Computed values

When AgInSSe in P3m1 (on the lattice of AuInSSe) is calculated with PBE+D3(BJ), the mean Fermi velocity is 2.759 10⁵ m/s.

We ran GGA-PBE on CdZn2Sn in F-43m and found that its mean Fermi velocity is 10.73 10⁵ m/s.

When Al1 Au1 O2 in P3m1 is calculated with PBE+D3(BJ), the mean Fermi velocity is 1.334 10⁵ m/s.

Measurements on PtTe2 (P-3m1) at ambient pressure find a plasma energy of 3.43 eV (in the basal plane, 10 K, Drude-Lorentz fit to infrared conductivity). We ran PBE+D3(BJ) on 1T-PtTe$_2$ (at a pressure of 3 GPa) (remark: doubtful) and found that its mean Fermi velocity is 6.074 10⁵ m/s and its Drude plasma energy (along c) is 4.668 eV.

When Au1 Cu3 in Pm$\bar{3}$m (using the Ag$_3$Au cell parameters) is calculated with LDA (remark: doubtful), the mean Fermi velocity is 8.606 10⁵ m/s.

When rock-salt AgF in Fm$\bar{3}$m is calculated with GGA-PBE, the mean Fermi velocity is 2.112 10⁵ m/s.

When B2 TaRu in Pm-3m is calculated with optB88-vdW (remark: doubtful), the mean Fermi velocity is 3.078 10⁵ m/s.

When Sb in Pm-3m is calculated with GGA-PBE, the mean Fermi velocity is 15.98 10⁵ m/s.

When CrTaN2 in P4/mmm is calculated with AM05 (remark: doubtful), the mean Fermi velocity is 6.311 10⁵ m/s.

When FeCoCuPb in F-43m is calculated with GGA-PBEsol, the mean Fermi velocity is 4.053 10⁵ m/s and the largest spin moment on one atom is 2.809 μB.

We ran PBE+D3(BJ) on La3Pb in Pm-3m (remark: doubtful) and found that its mean Fermi velocity is 3.102 10⁵ m/s.

We ran vdW-DF-cx on Cu1 Ni1 in I4$_1$/amd and found that its mean Fermi velocity is 1.980 10⁵ m/s.

When Al1 As1 B1 Sb1 in R3m is calculated with LDA (remark: doubtful), the mean Fermi velocity is 9.548 10⁵ m/s.

We ran GGA-PBE on Nb1 Y1 in Pm$\bar{3}$m and found that its mean Fermi velocity is 3.484 10⁵ m/s and its energy relative to the P-6m2 structure is 107.2 meV/atom.

We ran r²SCAN on hcp Zr (remark: doubtful) and found that its mean Fermi velocity is 3.384 10⁵ m/s.

We ran r²SCAN on In1 Ti1 in Pm$\bar{3}$m (using the HfIn cell parameters) (remark: doubtful) and found that its mean Fermi velocity is 3.287 10⁵ m/s.

When WMoN2 in P3m1 (-3% biaxial strain in the (10-10) plane) is calculated with LDA (remark: doubtful: the k-mesh, or the interpolation on it, may be too coarse), the mean Fermi velocity is 3.521 10⁵ m/s.

When B2 IrAl in Pm-3m is calculated with GGA-PBEsol, the mean Fermi velocity is 4.607 10⁵ m/s.

When Ag1 Al1 Cu1 in P3m1 (under +6.75% shear between [1$\bar{1}$00] and [11$\bar{2}$0]) is calculated with MS2, the mean Fermi velocity is 9.197 10⁵ m/s.

We ran LDA on AuCu3-type YSn3 in Pm-3m (-3.6% uniaxial strain along [111], other dimensions held) and found that its mean Fermi velocity is 7.061 10⁵ m/s.

When CdHgSTe in P4/mmm is calculated with GGA-PBEsol (remark: doubtful), the mean Fermi velocity is 7.121 10⁵ m/s.

When B1 N1 Ni1 P1 in P$\bar{6}$m2 is calculated with r²SCAN (remark: doubtful), the mean Fermi velocity is 2.974 10⁵ m/s.

We ran GGA-PBE on Br1 Co2 P1 in P$\bar{6}$m2 and found that its mean Fermi velocity is 2.070 10⁵ m/s.

We ran r²SCAN on Gd1 Sc1 Te2 in R$\bar{3}$m (+1.6% strain applied along the [1$\bar{1}$00] axis) and found that its mean Fermi velocity is 4.592 10⁵ m/s and its largest spin moment on one atom is 6.838 μB.

We ran LAK on Al1 Ga1 in C2/m and found that its mean Fermi velocity is 13.60 10⁵ m/s.

When rock-salt InP in Fm$\bar{3}$m is calculated with r²SCAN (remark: doubtful), the mean Fermi velocity is 7.122 10⁵ m/s.

We ran revPBE on NaTiNBr in R3m and found that its mean Fermi velocity is 1.659 10⁵ m/s and its largest spin moment on one atom is 0.920 μB.

When Ag2 Cu1 In1 in P3m1 (at a pressure of 5 GPa) is calculated with GGA-PBE (remark: doubtful), the mean Fermi velocity is 8.920 10⁵ m/s.

We ran r²SCAN on Al1 In1 in R$\bar{3}$m (remark: doubtful) and found that its mean Fermi velocity is 14.51 10⁵ m/s.

We ran PBEsol+D3+SOC on Sb1 Se3 in P4/mmm (under +1.8% shear between [001] and [100]) (remark: doubtful) and found that its mean Fermi velocity is 10.35 10⁵ m/s.

We ran WC on hcp Ge in P6$_3$/mmc (remark: doubtful) and found that its mean Fermi velocity is 13.62 10⁵ m/s.

We ran GGA-PBE on Cu1 F2 Li1 in P4/mmm and found that its mean Fermi velocity is 2.039 10⁵ m/s.